PBEsol predicts that LiTaPd2 (I4/mmm) has a computed E_g of 0.00 eV. r2SCAN predicts that SnWO4 (P2/c) has a ρ of 6.49 g/cm3, an E_compound − E_competing phases of 47 meV atom⁻¹ and a cohesive energy of the solid of 5.74 eV atom⁻¹. r2SCAN predicts that Cs₂KSb (cesium potassium antimonide) (F4̄3m) has a volume of 44.9 Å3/atom. rev-vdW-DF2 predicts that IBr₃Cl₂ (C2/c) (spin polarisation off) has a ρ of 3.28 g/cm3. r2SCAN gives Hf6OsSb2 (P-62m) a ρ of 13.15 g/cm3, a cohesive energy of the solid of 6.25 eV atom⁻¹ and a density of states at the Fermi energy of 0.61 per eV per atom. r2SCAN gives YAu₃F₆ (yttrium gold fluoride) (P3̄1m) a Fröhlich electron–LO-phonon coupling constant α for the conduction band of 2.34, an electron Fröhlich polaron binding energy E_pol of 88.8 meV, a Fröhlich hole–LO-phonon coupling constant α of 2.39, an E_b of the large hole polaron of 93.9 meV, a mode-averaged longitudinal polar-optical phonon energy of 37 meV and a high-frequency relative permittivity used in polaron modelling of 4.16. PBEsol, from the Fermi surface predicts that NbPb₄Se₂ (niobium lead selenide) (P3m1) has a ⟨ω_p⟩ of 5.17 eV. HSE06 gives GaAl₃N₄ (gallium aluminum nitride) (Pm) a computed E_g of 4.95 eV. Measurements on GaAl3N4 (alloy, P63mc) find a band gap of 5.2 eV (film, doped, 295 K, photoluminescence). r2SCAN predicts that La₂TiO₃S₂ (Cm) has a ΔH_f of -2.98 eV atom⁻¹. r2SCAN gives AlB2 (I41/amd) a net magnetic moment μ of 0.00 μ_B/atom. r2SCAN predicts that mercury peroxide (Pnnm) has a volume of 15.3 Å3/atom. In the lab, HgO2 (Pbca) shows a volume of 14.62 Å³/atom (diffraction). r2SCAN gives PaPtP (protactinium platinum phosphide) (I4₁md) an E_compound − E_competing phases of 29 meV atom⁻¹ and a density of states at the Fermi energy of 0.48 per eV per atom.